r²SCAN+U gives chromium niobate (CrNbO₄) (C2/m, no. 12) a bulk modulus of 162 GPa. Experimentally, CrNbO4 (alloy, P42/mnm) has a bulk modulus of 180 GPa.